DFT results

monoclinic lithium chromium diphosphate in C2 was studied in r2SCAN+U (remark: without scattering by spins), where its a-axis lattice thermal conductivity κ$_{lat}$ at 300 K (r2SCAN+U, phonon BTE) equals 3.34 W/m·K, its b-axis lattice thermal conductivity κ$_{l}$ at T = 300 K from Boltzmann transport theory at the r²SCAN+U level equals 2.58 W/m·K, its lattice thermal conductivity along the c axis at 300 K (BTE, r2SCAN+U) equals 4.11 W/m·K, its largest principal value of the r2SCAN+U BTE lattice thermal conductivity tensor at 300 K equals 4.23 W/m·K and its directionally averaged isotopically pure lattice thermal conductivity κ$_{lat}$ at 300 K from the Boltzmann transport equation with r²SCAN+U equals 3.28 W/m·K. 6H-SiC in P63mc was studied in optB86b-vdW, where its crystallographic density D$_{x}$ equals 3.18 g/cm3 and its energy relative to the most stable decomposition products equals -265 meV/atom. Experiment gives it a density of 3.2 g/cm³ (α (6H)). Within DFT (r2SCAN), monoclinic AlK$_{3}$O$_{3}$ in C2/m is found to have a formation energy per atom of -2.2 eV per atom. A (013) slab of orthorhombic Ni$_{2}$Tc in Immm (nonmagnetic calculation) was studied in DFT (r2SCAN), where its surface formation energy equals 2.6 J m-2. Within AMSET without the carriers' screening of phonons (r2SCAN's bands fitted to HSE06's, with spin-orbit coupling), tetragonal AlGaCu$_{2}$Se$_{4}$ in I$\bar{4}$ is found to have an AMSET-calculated electron mobility μ$_{e}$ at 300 K of 828 cm² V⁻¹ s⁻¹, an AMSET power factor at 300 K and optimal electron doping of 5.0 μW/(cm K²), an AMSET thermopower at n = 10¹⁹ cm⁻³ and T = 300 K of -100 μV/K, a peak n-type ZT at 300 K with an assumed lattice thermal conductivity of 0.13, a μ$_{e}$ (AMSET, 300 K, second-best axis) of 799 cm² V⁻¹ s⁻¹ and a polar optical phonon scattering rate of electrons in the pure crystal at 300 K of 13.2 per ps. Within DFT (r2SCAN), cubic PtV$_{7}$ in Im$\bar{3}$m is found to have a volume per atom of 13 Å³ per atom. Within DD-RSH-CAM, Ca3Tm2Ge3O12 in Ia-3d (remark: 4f levels left out) is found to have a theoretical DD-RSH-CAM E$_{g}$(min. direct) − E$_{g}$(fundamental) of 0.00 eV. Sb8Te9 in R-3m was studied in DFT (r2SCAN), where its volume per atom equals 34 Å³ per atom. In experiments on it, the volume is 31.85 Å³/atom (293 K, diffraction). Within DFT (r2SCAN), hexagonal SnPb$_{3}$Zr$_{5}$ in P6$_{3}$/mcm is found to have an electrical resistivity due to phonon scattering at 300 K in the direction of highest conductivity, calculated with r²SCAN of 30.01 uOhm cm. Within anisotropic Eliashberg theory in r2SCAN, tetragonal Nb$_{2}$Se in P4/nmm is found to have a superconducting transition temperature from anisotropic Eliashberg theory in r2SCAN, including any correction for spin-orbit coupling of 7.5 K. Within DFT (r2SCAN), Zr3TiZn4 in P4/mmm (remark: the magnetic order is undecided) is found to have a magnetic moment per atom of 0.0 μB/atom. spinel cadmium dichromium tetraoxide was studied in DFT (r2SCAN), where its formation energy per atom equals -2.1 eV per atom. cubic Pt$_{5}$Co$_{24}$ in I$\bar{4}$3m was studied in DFT (PBEsol), where its modulus of elasticity in shear equals 81 GPa and its tensile modulus equals 218 GPa. Within the Boltzmann equation for a metal (r2SCAN, scaled by Ziman's formula, with PBEsol's spin-orbit correction), Sc3Te2Se2 in C2/m is found to have a phonon-limited resistivity at 77 K from the Ziman formula (r2SCAN, including any spin-orbit correction) of 5.93 uOhm cm. Within r2SCAN+rVV10, hexagonal Al$_{6}$CoGe$_{2}$ in P$\bar{6}$2m is found to have a bulk modulus K of 97 GPa. Within r2SCAN+rVV10, orthorhombic Cd$_{5}$Se$_{4}$S in Imm2 is found to have a formation energy per atom of -0.7 eV per atom. Ca3Ga3TaSi2O14 in P321 was studied in DFT (r2SCAN), where its bulk modulus K equals 113 GPa. monoclinic tin niobate in C2/c was studied in r2SCAN with the gap of HSE06, with independent particles, where its largest principal value of the long-wavelength refractive index n$_{∞}$ equals 2.56 and its single-oscillator energy E$_{0}$ equals 5.3 eV. monoclinic Ga$_{7}$Au$_{4}$Sc$_{3}$ in C2/m was studied in DFT (PBEsol), where its crystallographic density D$_{x}$ equals 9.56 g/cm3, its energy relative to the most stable decomposition products equals 34 meV/atom and its density of states at the Fermi energy equals 0.33 per eV per atom. Within DFT (r2SCAN), orthorhombic AlZnON in Pmc2$_{1}$ is found to have a crystallographic density D$_{x}$ of 4.61 g/cm3, an energy relative to the most stable decomposition products of -10 meV/atom and an E$_{coh}$ of 4.87 eV per atom. Within DFT (r2SCAN), YMo2Fe5Co5 in P-1 is found to have a theoretical band gap of 0.0 eV. pseudobrookite TiSc$_{2}$O$_{5}$ (temperature: 300) was studied in DFT (r2SCAN), where its c-axis phonon thermal conductivity κ$_{ph}$ at T = 300 K (Boltzmann transport equation, r²SCAN meta-GGA) equals 9.75 W/m·K. Within vdW-DF3-opt2, monoclinic Ta$_{2}$KTe$_{4}$ in C2/m is found to have a volume per atom of 29 Å³ per atom. cubic AlBe$_{4}$Ni in F$\bar{4}$3m was studied in DFT (r2SCAN), where its bulk modulus K equals 149 GPa.